Calculated properties

orthorhombic CuAuIn (space group Imma, No. 74) was studied in r2SCAN, where its computed fundamental gap including spin–orbit effects equals 0.00 eV.
Sc2MgPd4Al (space group P4/mmm) was studied in r2SCAN, where its shear modulus μ equals 39.3 GPa, its Young's modulus equals 107 GPa, its Poisson ratio (ν) equals 0.36, its density ρ equals 7.18 g/cc, its bulk modulus equals 125 GPa and its universal anisotropy equals 0.68.
Within r2SCAN+U+rVV10 shifted to the HSE06 gap, orthorhombic ZrVO₂Cl₂ (space group Pmm2, No. 25) is found to have a real part of the refractive index for E ∥ a at 589 nm of 2.23, a refractive index n along [010] at λ = 589 nm of 2.27 and a refractive index at 589 nm for light polarized along c of 2.16.
Within r2SCAN, FePdP6 (space group C2/m) is found to have a shear modulus μ of 108 GPa, a Young's modulus of 261 GPa, a Poisson ratio (ν) of 0.21, a density ρ of 4.68 g/cc, a bulk modulus of 147 GPa and a universal anisotropy of 0.02.
Within r2SCAN, tetragonal Zr₄Ir (space group I4/m, No. 87) is found to have an average volume per atom of 20.8 A^3/atom.
cubic Ni₂PtSn (space group Fm3̄m, No. 225) was studied in r2SCAN, where its electronic density of states N(EF) with SO coupling equals 0.57 per eV per atom.
orthorhombic Nb₃Mo₅ (space group Imm2, No. 44) was studied in r2SCAN, where its bulk resistivity times mean free path along the axis where the product is largest equals 11.6 ×10⁻¹⁶ Ω m².
Within HSE06, orthorhombic RbAgSe₄ (space group P2₁2₁2₁, No. 19) is found to have a computed lowest direct bandgap of 1.95 eV and a computed fundamental gap including spin–orbit effects of 1.92 eV. Experimentally, it has a band gap of 1.58 eV (optical diffuse reflectance).
K3Nd2YSe6 (space group C2/m) was studied in r2SCAN+rVV10, where its minimum Y–Se interatomic distance equals 2.89 angstrom, its minimum Nd–Se interatomic distance equals 2.96 angstrom and its minimum K–Se interatomic distance equals 3.27 angstrom.
monoclinic Cs₂Ce₂PaSe₆ (space group C2/m, No. 12) was studied in r2SCAN+rVV10, where its Pa 5f orbital occupancy per atom equals 1.8, its centroid of the occupied Pa 5f PDOS (E_VBM = 0) equals -1.02 eV, its Se 4p orbital occupancy per atom equals 4.7 and its centroid of the occupied Se 4p PDOS (E_VBM = 0) equals -2.89 eV.
Within r2SCAN, rhombohedral CaY (space group R3̄m, No. 166) is found to have an average QTAIM atomic volume of Ca of 25.5 Å³ and an average QTAIM atomic volume of Y of 49.3 Å³.
LaErS3 (space group Pnma) was studied in r2SCAN, where its average QTAIM atomic volume of La equals 20.6 Å³, its average QTAIM atomic volume of Er equals 14.8 Å³ and its average QTAIM atomic volume of S equals 27.6 Å³.
Within r2SCAN, monoclinic AgInMo₂O₈ (silver indium molybdate) (space group C2, No. 5) is found to have a net magnetic moment μ of 0.00 Bohr magnetons per atom.
Within r2SCAN, tetragonal Ca₅Si₂P (space group I4/mcm, No. 140) is found to have a C11 of 105 GPa, a C12 of 20.9 GPa, a C13 of 25.2 GPa, a C33 of 66.5 GPa, a C44 of 30.8 GPa and a C66 of 42.5 GPa.
Within r2SCAN, tetragonal LaAlO₃ (lanthanum aluminum oxide) (space group I4/mcm, No. 140) is found to have a mn* parallel to the (001) plane of 0.63 mₑ and an electron effective mass along c of 0.54 mₑ.
Within r2SCAN+U, LiTlNpCl6 (space group P-31c) is found to have a Cl 3p orbital occupancy per atom of 5.4 and a centroid of the occupied Cl 3p PDOS (E_VBM = 0) of -1.74 eV.